1. InGaSb₂ (P3m1, trigonal): PET-OMat-S+D3(BJ) (machine-learned potential) isotropic shear modulus μ (Hill approximation) 19.81 GPa, modulus of elasticity (Hill average) 51.67 GPa, elastic modulus C11 71.21 GPa, elastic modulus C12 33.52 GPa, elastic modulus C13 24.62 GPa, elastic modulus C33 88.31 GPa
2. Cd₂ZnTe₃ (I4̄m2, tetragonal), -2% uniaxial strain along [001]: GGA-PBEsol conduction-band effective mass 0.06 m_0
3. TlGaBi₂ (P4̄m2, tetragonal), on the lattice of InGaBi2: LDA (remark: doubtful) density of states N(E) averaged over approximately E_F ± 0.2 eV 0.292 states/eV per atom
4. potassium hexabromotellurate(IV) (Fm3̄m, cubic), at 2 GPa: LDA conduction-band effective mass 0.26 m_0
5. Al2B4N3As3 (Amm2), on the lattice of Al2B4N3P3: rev-vdW-DF2 reciprocal of the direction-averaged inverse hole effective mass 0.493 m_0
6. strontium manganese trioxide (Pm3̄m, cubic), at 4.5 GPa: rVV10 bulk modulus B 193 GPa [experiment: SrMnO3 (4-layer polytype, P63/mmc) at ambient pressure: bulk modulus = 115.6 GPa (powder, synchrotron XRD in diamond anvil cell)]
7. Ta2NbCo9 (P-3m1), -1% biaxial strain in the (10-10) plane: PET-MAD-S 1.6 (machine-learned potential) strain energy 3.850 meV atom⁻¹, average in-plane normal stress (+ tensile, − compressive) -5.279 GPa
8. Cs₃KAg₂Sb₂ (Pm, monoclinic): GGA-PBE volumetric mass density 4.446 g cm⁻³, mean nearest-neighbor separation 3.290 angstrom, a-axis length 6.933 angstrom, lattice parameter b 6.798 angstrom, lattice parameter c 7.428 angstrom, cell angle beta (conventional cell) 106.9 °